Calculated properties

Q: What does HSE06 with spin-orbit coupling where it matters, averaged at 300 K, over all directions give for CuIn2AsTe2 (I-4m2)?
A: The direction-averaged hole mass from HSE06 is 0.43 m₀.

Task: estimate the r2SCAN meta-GGA result for the Zr5Sn3B (11-20) surface (P63/mcm).
Answer: E_surf 1.6 J/m2

Q: What does r2SCANh give for Zn8Ga15WO32 (R-3m)?
A: The formation energy per atom is -2.0 eV per atom.

Q: What does HSE06 hybrid DFT give for SrSmGa3O7 (Cmm2) (remark: 4f moments left out)?
A: The net spin moment is 0.0 μB per atom.

Q: What does r2SCAN+rVV10 give for TlSrCl3 (Pnma)?
A: The ρ_calc is 4.25 g/cm³, the E_hull (compound itself excluded from the hull) is 50 meV per atom and the cohesive energy is 3.85 eV per atom.

Task: estimate the r2SCAN meta-GGA result for Y16MgRu15O48 (P-1).
Answer: bulk modulus B0 200 GPa

Q: What does r2SCAN+rVV10 give for AgHg3Cd8Se12 (P1)?
A: The modulus of elasticity in shear is 10 GPa and the Young's modulus of elasticity is 29 GPa.

Task: estimate the the study of a defect in DD-RSH-CAM (on r2SCAN+rVV10's structures) result for a hydrogen interstitial (H_i) in LiCaN (Pnma).
Answer: defect acceptor ionization energy EA − EV from DD-RSH-CAM 2.40 eV, DD-RSH-CAM energy separation between the deepest defect level and the nearer of the VBM and CBM 0.52 eV and interstitial H donor level below the CBM (DD-RSH-CAM) 0.52 eV

Task: estimate the rev-vdW-DF2 result for SbAsTe3 (Cmc21).
Answer: formation energy per atom 0.0 eV per atom

Q: What does HSE06 hybrid DFT give for CdGaSbTe (Pmn21)?
A: The calculated VBM–CBM gap is 1.1 eV.

Task: estimate the r2SCAN+rVV10 result for Y4GeTe3 (Cmmm) (face: (2 0 1)).
Answer: (201) surface energy (lowest-energy termination) 0.69 J/m2 and work function Φ of the (201) surface (lowest-energy termination) 3.15 eV

In the lab, MoS2 (P63/mmc) shows a volume of 17.86 Å³/atom (diffraction).
Q: What does r2SCAN meta-GGA give for MoS2 (P63/mmc)?
A: The atomic volume is 19 Å3/atom.

Task: estimate the DFT (PBEsol) result for the Cu3Au-type VIr3 (211) surface.
Answer: WF 5.0 eV

Q: What does r2SCAN meta-GGA give for a selenium interstitial (Se_i) in CoGaSn (F-43m)?
A: The change in total magnetization of the cell upon insertion of one Se atom is 0.41 μ_B.

Task: estimate the band alignment (HSE06, as a correction to r2SCAN+rVV10) result for the AgCd2AlTe4 (110) surface (I-42m).
Answer: HSE06 limiting barrier height for carriers from GaAs -0.07 eV, HSE06 valence band offset (hole barrier) from GaAs at the most stable surface 0.45 eV and HSE06 CBO vs. GaAs at the lowest-energy facet -0.07 eV

Q: What does r2SCAN, against HSE06's band edges give for a hydrogen interstitial (H_i) in Cd2GeAs4 (Pnma)?
A: The EC − ED is 0.12 eV, the deepest defect level measured from the nearest band edge is 0.12 eV, the acceptor level position above Ev is 0.55 eV and the formation energy of interstitial H⁺ with the Fermi level at the valence band maximum is 1.25 eV.